DFT results

## zincblende MgTe
HSE06 hybrid DFT results
theoretical maximum bandgap in the neighbourhood of the Fermi energy: 3.273 eV
theoretical energy gap between occupied and unoccupied states: 3.273 eV
experiment: band gap = 3.4 eV (zincblende, direct, low temperature)

## stannite-type Cu2CdSnSe4
rMGGAC results
theoretical maximum bandgap in the neighbourhood of the Fermi energy: 0.477 eV
theoretical energy gap between occupied and unoccupied states: 0.187 eV
experiment: band gap = 0.96 eV

## chalcopyrite ZnSnAs2 (space group I-42d), Na substituting for Zn, 1 in 8
HSE06 hybrid DFT results
theoretical maximum bandgap in the neighbourhood of the Fermi energy: 0.396 eV
theoretical energy gap between occupied and unoccupied states: 0.000 eV
maximum atom-resolved spin moment: 0.111 μ_B
experiment: undoped ZnSnAs2 (I-42d): band gap = 0.7 eV

## MgZnS2 (space group Pna2_1), neutral missing sulfur atom (VS) (site 2 of 2), 32-atom cell
TASK results
theoretical maximum bandgap in the neighbourhood of the Fermi energy: 3.236 eV
theoretical energy gap between occupied and unoccupied states: 3.236 eV

## W2MoSe2Te4 (space group P3m1)
HSE06 hybrid DFT results
theoretical maximum bandgap in the neighbourhood of the Fermi energy: 0.650 eV
theoretical energy gap between occupied and unoccupied states: 0.650 eV

## MgLa2GeO6 (space group R-3)
HSEsol results
theoretical maximum bandgap in the neighbourhood of the Fermi energy: 6.016 eV
theoretical energy gap between occupied and unoccupied states: 6.016 eV

## Ga3AlN4 (space group Fmm2), neutral interstitial oxygen (O(i)), 32-atom cell
r2SCAN+D3(BJ) results
theoretical maximum bandgap in the neighbourhood of the Fermi energy: 2.456 eV
theoretical energy gap between occupied and unoccupied states: 2.456 eV
experiment: Al0.25Ga0.75N (alloy): optical gap = 4.2 eV (film, nanostructure, 10 K, approximate absorption edge, waveguide layer in GaN quantum dot heterostructure, photoluminescence excitation)

## antifluorite Mg2Si, substitutional iridium impurity at the magnesium site (IrMg), 1 in 32
N12-SX results
remark: doubtful: a hybrid seldom loses a moment, so this one has probably kept a false state from its start
theoretical maximum bandgap in the neighbourhood of the Fermi energy: 0.239 eV
theoretical energy gap between occupied and unoccupied states: 0.000 eV
M_tot per cell: 0.000 μ_B
maximum atom-resolved spin moment: 0.000 μ_B
experiment: undoped Mg2Si (antifluorite, Fm-3m): band gap = 0.77 eV (0 K, indirect)

## Fe2TiO5 (space group C2/c), substitutional tantalum impurity at the titanium site (TaTi), 1 in 4
LDA+U results
theoretical maximum bandgap in the neighbourhood of the Fermi energy: 1.637 eV
theoretical energy gap between occupied and unoccupied states: 0.061 eV
experiment: undoped Fe2TiO5 (Cmcm): band gap = 2.2 eV

## RuAsSe (space group P2_1)
r2SCAN meta-GGA results
theoretical maximum bandgap in the neighbourhood of the Fermi energy: 1.053 eV
theoretical energy gap between occupied and unoccupied states: 1.053 eV

## InGa3Al2N6 (space group P3m1), neutral missing nitrogen atom (VN) (site 4 of 6), 36-atom cell
DFT-LDA results
theoretical maximum bandgap in the neighbourhood of the Fermi energy: 1.225 eV
theoretical energy gap between occupied and unoccupied states: 0.000 eV

## CsAgO (space group I4/mmm)
HSE06 hybrid DFT results
theoretical maximum bandgap in the neighbourhood of the Fermi energy: 2.759 eV
theoretical energy gap between occupied and unoccupied states: 2.759 eV